Computed values

crystal  symmetry  system  observed  functional  formation energy [eV/atom]
Bi2Ge2Te5  #1  P1 atomic arrangement with 61% mixed pairs  Bi2Ge2Te5 (P-3m1): formation enthalpy -210 kJ/mol (powder, 298 K, EMF of concentration cells)  PET-OMat-S (machine-learned potential)  -0.1